When Zr2PdSi2 (Immm) is calculated with r2SCAN meta-GGA (remark: doubtful: the average over energy may be far from the value at the Fermi level itself, and can even change the other way), the near-Fermi-level density of states (DOS, window half-width ≈ 0.2 eV) is 0.571 states/eV per atom.
When cubic CoO (Fm-3m, no. 225) ((110) biaxial strain, ε = -0.8%) is calculated with SOGGA (remark: not the ground state), the near-Fermi-level density of states (DOS, window half-width ≈ 0.2 eV) is 1.929 states/eV per atom, the average electron speed at the Fermi level is 1.364 10⁵ m/s, the spin polarization P close to the Fermi level is -70.16 %, the maximum local spin moment is 2.403 μB, the energy relative to the unstrained structure is -0.756 meV/atom and the mean in-plane stress σ∥ (positive = tensile) is 1.044 GPa. In the lab, unstrained CoO (Fm-3m) shows an ordered moment of 3.864 μB (for Co, 100 K, neutron powder diffraction).
When Ni2Ag2Sn3 (Amm2) is calculated with DFT-LDA, the near-Fermi-level density of states (DOS, window half-width ≈ 0.2 eV) is 0.521 states/eV per atom.
When ordered Hf3Al0.5Ga0.5N (Amm2, no. 38) (uniaxially strained by -0.8% along [001]) is calculated with BEEF-vdW, the near-Fermi-level density of states (DOS, window half-width ≈ 0.2 eV) is 0.488 states/eV per atom, the energy relative to the unstrained structure is 0.602 meV/atom and the σ (uniaxial, tension positive) is -1.440 GPa.